{"compound": "La3RuAl2O9", "space_group": "P4/mmm", "method": "PBEsol", "density of states N(E) averaged over approximately E_F ± 0.4 eV [states/eV per atom]": 0.184, "spin polarization ratio near the Fermi energy [%]": -5.41}
{"compound": "HfTi4C2N3", "space_group": "R3m", "system": "-0.5% biaxial strain in the (0001) plane", "method": "r²SCAN", "V/N [Å³ per atom]": 10.2}
{"compound": "YNbO4", "space_group": "P21, #4", "method": "PBE0@PBE", "computed minimum direct band gap [eV]": 5.777, "experiment": "YNbO4 (C2/c): band gap = 4.1 eV"}
{"compound": "La2LuAl3O9", "space_group": "Cmmm, #65", "method": "LAK", "remark": "doubtful: it includes the strain energy of another functional's geometry", "formation energy from the elements [eV atom⁻¹]": -3.59}
{"compound": "ScGaN2", "space_group": "P3m1, #156", "method": "PBEsol", "V/N [Å³ per atom]": 12.8}
{"compound": "h-BN", "space_group": "P63/mmc", "method": "PET-MAD-S 1.6 (machine-learned potential)", "remark": "doubtful: it includes the strain energy of another functional's geometry", "formation energy from the elements [eV atom⁻¹]": -1.40, "experiment": "formation enthalpy = -254 kJ/mol (hexagonal (graphite-like))"}
{"compound": "VTi3O8", "space_group": "C222", "system": "on the lattice of NbTi3O8", "method": "LDA", "highest spin moment of any atom [μB]": 0.835}
{"compound": "CoNi2Cu", "space_group": "Cmmm, #65", "method": "LDA", "net spin moment [μ_B/atom]": 0.65}
{"compound": "β-Ge3N4", "space_group": "P63/m, #176", "method": "PBEsol", "remark": "doubtful", "directional harmonic mean hole mass ⟨1/m_h*⟩⁻¹ [m_e]": 6.220}
{"compound": "Mo2SeTe3", "space_group": "P3m1, #156", "system": "under uniaxial strain of -2% in the [0001] direction", "method": "rev-vdW-DF2", "computed minimum direct band gap [eV]": 0.825}
{"compound": "Mg3ZnSe4", "space_group": "Cmmm, #65", "method": "PBEsol", "G_H [GPa]": 39.09, "isotropic Young's modulus in the Voigt–Reuss–Hill (VRH) scheme [GPa]": 98.42, "isotropic Poisson ratio (VRH)": 0.259, "polycrystalline longitudinal sound velocity [km s⁻¹]": 5.021, "S-wave velocity of the polycrystalline material [km s⁻¹]": 2.865}
{"compound": "HfTa3Se5O3", "space_group": "Pmm2", "method": "PBEsol", "V/N [Å³ per atom]": 19.3}
{"compound": "Rb2SnI6", "space_group": "Fm-3m", "method": "PBE", "V/N [Å³ per atom]": 46.6, "experiment": "volume = 43.36 Å³/atom (diffraction)"}
{"compound": "FePtNi2", "space_group": "Cmmm, #65", "method": "PBEsol", "cell parameter a [Å]": 5.119, "unit cell dimension b [Å]": 7.146, "lattice constant c [Å]": 2.624, "calculated density [g/cm³]": 12.74, "avg. NN distance r_NN [Å]": 2.560}
{"compound": "Ga2CS", "space_group": "P3m1, #156", "method": "PBE+D3(BJ)", "electron effective mass m* [m_e]": 0.41}
{"compound": "RuCoNiSi6", "space_group": "P3m1", "system": "+1.5% biaxial strain in the (10-10) plane", "method": "PBEsol", "density of states N(E) averaged over approximately E_F ± 0.2 eV [states/eV per atom]": 0.377, "ΔE vs. the undeformed cell [meV/atom]": 3.551, "direction-averaged in-plane stress σ_ip (positive for tension) [GPa]": 2.944}
{"compound": "NaBiSn2O6", "space_group": "P4mm, #99", "method": "mBJ", "remark": "doubtful", "directional harmonic mean hole mass ⟨1/m_h*⟩⁻¹ [m_e]": 2.117}
{"compound": "TaSiC2", "space_group": "P63mc, #186", "method": "MACE-MPA-0 (machine-learned potential)", "remark": "without LO-TO splitting", "highest optical phonon frequency at Γ [cm-1]": 611}
{"compound": "Fe2CoNi9", "space_group": "Cmmm, #65", "method": "MACE-MPA-0 (machine-learned potential)", "lowest zone-centre optic mode frequency (negative when imaginary) [cm-1]": 115.4}
{"compound": "tetragonal WO3", "space_group": "P4/ncc, #130", "system": "at p = 2 GPa", "method": "vdW-DF-C09", "lowest zone-centre optic mode frequency (negative when imaginary) [cm-1]": -68.39}
{"compound": "Cs2PbSnI6", "space_group": "P4/mmm, #123", "method": "PBEsol+D3(BJ)", "computed energy gap [eV]": 0.81, "experiment": "Cs2PbSnI6 (alloy, Pnma): band gap = 1.35 eV (film, optical absorption onset)"}
{"compound": "TaWMoP3", "space_group": "Amm2, #38", "method": "r2SCAN+rVV10+SOC", "density of states N(E) averaged over approximately E_F ± 0.2 eV [states/eV per atom]": 0.399}
{"compound": "Ba3Ti2SnO9", "space_group": "Cmmm, #65", "system": "(001) in-plane biaxial strain of -3%, no out-of-plane cell relaxation", "method": "PBE", "remark": "doubtful", "electron effective mass m* [m_e]": 1.44}
{"compound": "TiN", "space_group": "Fm-3m", "system": "on the lattice of ZrN", "method": "PBEsol", "density of states N(E) averaged over approximately E_F ± 0.2 eV [states/eV per atom]": 0.604, "average Fermi velocity [10⁵ m/s]": 5.348, "G_H [GPa]": 80.89, "isotropic Young's modulus in the Voigt–Reuss–Hill (VRH) scheme [GPa]": 183.4, "C11 [GPa]": 139.2, "C12 [GPa]": 55.57, "experiment": "unstrained TiN (cubic, Fm-3m): shear modulus = 192 GPa, Young's modulus = 370 GPa"}